crystal  symmetry  case  expt.  functional  remark  result
1T-PtS2  P-3m1  +1.12% shear strain between [1-100] and [0001]  -  GFN1-xTB (tight binding)  doubtful: it relaxed to a cell whose proportions differ from the given one's by over 8%  lowest optical phonon at the zone centre (negative if imaginary) -322.1 cm⁻¹
ZrSe  P4/nmm  -  -  GGA-PBEsol  -  density of states within about 0.4 eV of the Fermi level 0.589 states/eV per atom
In7P2As2Sb3  R3m  -  -  GGA-PBEsol  -  elastic constant C44 21.01 GPa; Poisson's ratio (Hill average) 0.304; Vickers hardness (empirical estimate) 3.469 GPa; longitudinal speed of sound in a polycrystal 3.866 km/s; transverse speed of sound in a polycrystal 2.053 km/s; elastic Debye temperature 219.7 K
GaInO3 II  -  -  volume 11.42 Å³/atom (diffraction)  GGA-PBEsol  -  volume 11.5 Å³/atom